When hexagonal YCo6Ge6 (P6/mmm) is calculated with PET-OMat-S (machine-learned potential), the polycrystalline shear modulus in the Voigt-Reuss-Hill approximation is 85.43 GPa, the VRH-averaged elastic modulus E is 217.0 GPa, the C11 is 263.6 GPa, the C12 is 90.71 GPa, the C13 is 81.47 GPa and the C33 is 403.3 GPa.
When Y2InN3 (P-3m1) is calculated with PBEsol, the volume is 13.7 Å³ per atom.
When rhombohedral LiVO2 (R-3m) (-3% strain applied along the [0001] axis) is calculated with PET-OMAD-S (machine-learned potential), the softest optical mode frequency at q = 0 (negative if unstable) is 313.7 1/cm.
We ran PBE on orthorhombic Co3Ag3Sn2 (Pmm2) (remark: doubtful: the k-mesh, or the interpolation on it, may be too coarse) and found that its maximum spin magnetic moment on a single atom is 1.589 μ_B.
When wurtzite indium monophosphide (P63mc) is calculated with revPBE+D3(BJ), the polycrystalline shear modulus in the Voigt-Reuss-Hill approximation is 30.43 GPa, the VRH-averaged elastic modulus E is 79.29 GPa, the C11 is 110.8 GPa, the C12 is 50.40 GPa and the C13 is 37.28 GPa. Experimentally, InP (F-43m) has a shear modulus of 34.3 GPa (isotropic average of measured elastic constants) and a Young's modulus of 86 GPa.
When tetragonal Mo5RuAl2 (P-4m2) is calculated with PBE (remark: doubtful: it includes the strain energy of another functional's geometry), the formation energy from the elements is -0.22 eV/atom.
When tetragonal Sr2AgO4 (I4/mmm) (+0.5% strain applied along the [100] axis) is calculated with PBE, the strain energy is 0.163 meV per atom and the stress along the uniaxial loading direction (positive for tension) is 0.883 GPa.
We ran PBE on tetragonal Ni3Cu2Al5 (P4/mmm) (+1.5% strain applied along the [110] axis) and found that its stress along the uniaxial loading direction (positive for tension) is 2.426 GPa.
When ScNbO4 (P-4m2) (at 4 GPa) is calculated with PBE, the relative volume variation is -2.341 %.
We ran LAK on AlB2-type magnesium diboride (P6/mmm) and found that its volume is 9.5 Å³ per atom. Experimentally, it has a volume of 9.68 Å³/atom (diffraction).
We ran PBEsol on CdZnSSe (Pmm2) (+2.4% uniaxial strain along [010]) and found that its hole conductivity effective mass (directional harmonic mean) is 0.232 mₑ, its strain energy is 2.440 meV per atom and its stress along the uniaxial loading direction (positive for tension) is 1.476 GPa.
When tetragonal Sc2AlN3 (I-4m2) is calculated with PBEsol, the bulk elastic modulus is 162 GPa.
When monoclinic Ga5AlN5Sb (Cm) is calculated with SevenNet-l3i5 (machine-learned potential), the softest optical mode frequency at q = 0 (negative if unstable) is 55.44 1/cm.
When LaFeSc2O6 (I-42m) is calculated with MACE-MPA-0 (machine-learned potential) (remark: not the ground state), the volume is 12.4 Å³ per atom.
When monoclinic CoNi3O4 (P2/m) (+1.5% strain applied along the [100] axis) is calculated with PBEsol, the maximum spin magnetic moment on a single atom is 2.289 μ_B, the strain energy is 0.942 meV per atom and the stress along the uniaxial loading direction (positive for tension) is 2.297 GPa.
When CaF2 (Pnnm) is calculated with PBEsol, the volume is 15.7 Å³ per atom. Experimentally, CaF2 (Fm-3m) has a volume of 13.58 Å³/atom (diffraction).
When trigonal lanthanum scandium oxide (P3m1) is calculated with PBE, the density is 5.427 g/cm3, the average nearest-neighbor distance ⟨d_NN⟩ is 2.195 Å, the unit cell dimension a is 3.710 Å, the c-axis length is 5.952 Å and the ⟨d⟩ from the Sc site to its 4 NNs is 2.109 Å. Measurements on LaScO3 (perovskite, Pnma) find a density of 5.786 g/cm³ (from unit-cell volume).
We ran HSE06@PBE on a freestanding sheet of BiSbS3 (biaxially strained in plane by +1.6%) (remark: doubtful) and found that its valence band maximum below the vacuum level is 6.44 eV.
When rhombohedral CdZn3O4 (R3m) is calculated with PBE, the volume is 13.4 Å³ per atom.
When Ti4InAlN2 (P-6m2) (+1.2% biaxial strain in the (11-20) plane) is calculated with PBEsol, the ε_zz (z normal to the (11-20) plane) is -0.626 %.
We ran PET-OMAD-S+D3(BJ) (machine-learned potential) on GaNbS4 (P2/m) (-1% biaxial strain in the (100) plane) and found that its volume is 17.9 Å³ per atom.
We ran PET-OMat-S (machine-learned potential) on trigonal InGa2P2As (P3m1) (remark: without LO-TO splitting) and found that its ω_max(Γ) is 348 1/cm.
We ran HSE06@PBE on monoclinic Zn2AsBr (P2) (+1.6% biaxial (001) strain at constant perpendicular cell length) and found that its calculated lowest direct bandgap is 1.175 eV.
We ran PET-OMat-S+D3(BJ) (machine-learned potential) on BiSbSeTe2 (Cm) and found that its formation energy from the elements is -0.22 eV/atom.